{"formula": "trigonal ordered MnS₀.₅Se₀.₅", "sg": "No. 156", "xc": "MACE-MPA-0 (machine-learned potential)", "remark": "without LO-TO splitting", "highest phonon wavenumber at q = 0 (without LO–TO splitting) [cm^-1]": 258}
{"formula": "monoclinic Hf₄S₅Se₂Te", "sg": "No. 8", "xc": "PET-OMat-S (machine-learned potential)", "remark": "without LO-TO splitting", "highest phonon wavenumber at q = 0 (without LO–TO splitting) [cm^-1]": 310}
{"formula": "tetragonal ScP₂S₄I", "sg": "No. 123", "xc": "PET-MAD-S 1.6 (machine-learned potential)", "remark": "without LO-TO splitting", "highest phonon wavenumber at q = 0 (without LO–TO splitting) [cm^-1]": 347}
{"formula": "orthorhombic ordered AlP₀.₆As₀.₄", "sg": "No. 44", "xc": "PET-OMAD-S+D3(BJ) (machine-learned potential)", "remark": "without LO-TO splitting", "highest phonon wavenumber at q = 0 (without LO–TO splitting) [cm^-1]": 447}
{"formula": "trigonal TiMo₂N₃", "sg": "No. 164", "xc": "PET-OMat-S (machine-learned potential)", "remark": "without LO-TO splitting", "highest phonon wavenumber at q = 0 (without LO–TO splitting) [cm^-1]": 568}
{"formula": "trigonal KZnLaH₆", "sg": "No. 156", "xc": "DFT (PBEsol)", "remark": "without LO-TO splitting", "highest phonon wavenumber at q = 0 (without LO–TO splitting) [cm^-1]": 1305}
{"formula": "monoclinic ordered Hf₀.₅Zr₀.₅O₂", "sg": "No. 7", "xc": "DFT (PBEsol)", "remark": "without LO-TO splitting", "highest phonon wavenumber at q = 0 (without LO–TO splitting) [cm^-1]": 746}
{"formula": "orthorhombic ordered Si₀.₅Ge₀.₅", "sg": "No. 51", "case": "+3.6% shear strain between [010] and [100]", "xc": "GFN1-xTB (tight binding)", "remark": "without LO-TO splitting", "highest phonon wavenumber at q = 0 (without LO–TO splitting) [cm^-1]": 434, "experimental value": "Si0.5Ge0.5 (diamond-type random alloy, Fd-3m): highest zone-centre phonon 490 cm⁻¹ (film, 300 K, Raman scattering)"}
{"formula": "Co2NiSi6", "sg": "I4/mmm", "case": "+2.4% biaxial strain in the (001) plane, other dimensions held", "xc": "PET-OMat-S (machine-learned potential)", "remark": "without LO-TO splitting", "highest phonon wavenumber at q = 0 (without LO–TO splitting) [cm^-1]": 369}
{"formula": "orthorhombic ordered Ga₀.₅Al₀.₅N", "sg": "No. 26", "case": "on the lattice of InAlN2", "xc": "PET-OMat-S (machine-learned potential)", "remark": "without LO-TO splitting", "highest phonon wavenumber at q = 0 (without LO–TO splitting) [cm^-1]": 574}
{"formula": "tetragonal K₂CdH₂Br₂", "sg": "No. 123", "xc": "MACE-MPA-0+D3(BJ) (machine-learned potential)", "remark": "without LO-TO splitting", "highest phonon wavenumber at q = 0 (without LO–TO splitting) [cm^-1]": 927}
{"formula": "GeSnO3", "sg": "Pm-3m", "xc": "rSCAN", "remark": "without LO-TO splitting", "highest phonon wavenumber at q = 0 (without LO–TO splitting) [cm^-1]": 780}
{"formula": "rutile ZnF₂", "xc": "DFT (PBE)", "remark": "without LO-TO splitting", "highest phonon wavenumber at q = 0 (without LO–TO splitting) [cm^-1]": 484, "experimental value": "highest zone-centre phonon 522 cm⁻¹ (polarized Raman scattering at room temperature)"}
{"formula": "monoclinic In₄GaScN₆", "sg": "No. 8", "xc": "GFN1-xTB (tight binding)", "remark": "without LO-TO splitting", "highest phonon wavenumber at q = 0 (without LO–TO splitting) [cm^-1]": 565}
{"formula": "ε-FeSi", "case": "at 16 GPa", "xc": "PET-OMAD-S (machine-learned potential)", "remark": "without LO-TO splitting", "highest phonon wavenumber at q = 0 (without LO–TO splitting) [cm^-1]": 516, "experimental value": "FeSi (cubic B20, P213) at ambient pressure: highest zone-centre phonon 454 cm⁻¹ (single crystal, 4 K, far-infrared reflectivity)"}
{"formula": "B2 CoAl", "sg": "No. 221", "xc": "DFT (PBEsol)", "remark": "without LO-TO splitting", "highest phonon wavenumber at q = 0 (without LO–TO splitting) [cm^-1]": 341}
{"formula": "zinc-blende GaN", "xc": "LAK", "remark": "without LO-TO splitting", "highest phonon wavenumber at q = 0 (without LO–TO splitting) [cm^-1]": 547, "experimental value": "highest zone-centre phonon 552 cm⁻¹"}
{"formula": "matlockite-type SrFCl", "sg": "No. 129", "xc": "r2SCAN meta-GGA", "remark": "without LO-TO splitting", "highest phonon wavenumber at q = 0 (without LO–TO splitting) [cm^-1]": 315}
{"formula": "Sc2GaN3", "sg": "P-3m1", "case": "on the lattice of Sc2InN3", "xc": "DFT (PBE)", "remark": "without LO-TO splitting", "highest phonon wavenumber at q = 0 (without LO–TO splitting) [cm^-1]": 564}
{"formula": "Co2ZrSnH6", "sg": "Amm2", "xc": "PET-OMat-S (machine-learned potential)", "remark": "without LO-TO splitting", "highest phonon wavenumber at q = 0 (without LO–TO splitting) [cm^-1]": 1532}
{"formula": "hexagonal ordered MnSe₀.₅Te₀.₅", "sg": "No. 187", "xc": "PET-OMat-S (machine-learned potential)", "remark": "without LO-TO splitting", "highest phonon wavenumber at q = 0 (without LO–TO splitting) [cm^-1]": 161}
{"formula": "monoclinic ZrMoO₅", "sg": "No. 6", "xc": "PET-MAD-S 1.6 (machine-learned potential)", "remark": "without LO-TO splitting", "highest phonon wavenumber at q = 0 (without LO–TO splitting) [cm^-1]": 890}
{"formula": "rhombohedral Ti₃Hf₂C₂N₃", "sg": "No. 160", "xc": "PET-OMat-S (machine-learned potential)", "remark": "without LO-TO splitting", "highest phonon wavenumber at q = 0 (without LO–TO splitting) [cm^-1]": 687}
{"formula": "MoN", "sg": "P63/mmc", "case": "+2% biaxial strain in the (0001) plane", "xc": "DFT-LDA", "remark": "without LO-TO splitting", "highest phonon wavenumber at q = 0 (without LO–TO splitting) [cm^-1]": 610}
{"formula": "monoclinic LaZr₃Si₄", "sg": "No. 6", "xc": "PET-MAD-S 1.6 (machine-learned potential)", "remark": "without LO-TO splitting", "highest phonon wavenumber at q = 0 (without LO–TO splitting) [cm^-1]": 357}
{"formula": "ZnIn2S4", "sg": "I-4", "xc": "DFT (PBEsol)", "remark": "without LO-TO splitting", "highest phonon wavenumber at q = 0 (without LO–TO splitting) [cm^-1]": 326}
{"formula": "tetragonal RuNiGe₂", "sg": "No. 123", "case": "+3% biaxial strain in the (001) plane, other dimensions held", "xc": "SevenNet-0 (machine-learned potential)", "remark": "without LO-TO splitting", "highest phonon wavenumber at q = 0 (without LO–TO splitting) [cm^-1]": 174}
{"formula": "C1b MnPtSn", "case": "at 12 GPa", "xc": "MACE-MPA-0 (machine-learned potential)", "remark": "without LO-TO splitting", "highest phonon wavenumber at q = 0 (without LO–TO splitting) [cm^-1]": 188}
{"formula": "tetragonal RbNaPb₂F₆", "sg": "No. 123", "xc": "DFT-LDA", "remark": "without LO-TO splitting", "highest phonon wavenumber at q = 0 (without LO–TO splitting) [cm^-1]": 447}
{"formula": "MoSe₂", "case": "2D form, -2% biaxial strain in its plane", "xc": "GFN1-xTB (tight binding)", "remark": "without LO-TO splitting", "highest phonon wavenumber at q = 0 (without LO–TO splitting) [cm^-1]": 309}
{"formula": "hexagonal AuCl", "sg": "No. 194", "xc": "SCAN", "remark": "doubtful: it relaxed to a cell whose proportions differ from the given one's by over 8%; without LO-TO splitting", "highest phonon wavenumber at q = 0 (without LO–TO splitting) [cm^-1]": 82}
{"formula": "orthorhombic ordered Rb₀.₅Li₀.₅Ge", "sg": "No. 44", "xc": "PET-MAD-S 1.6 (machine-learned potential)", "remark": "without LO-TO splitting", "highest phonon wavenumber at q = 0 (without LO–TO splitting) [cm^-1]": 352}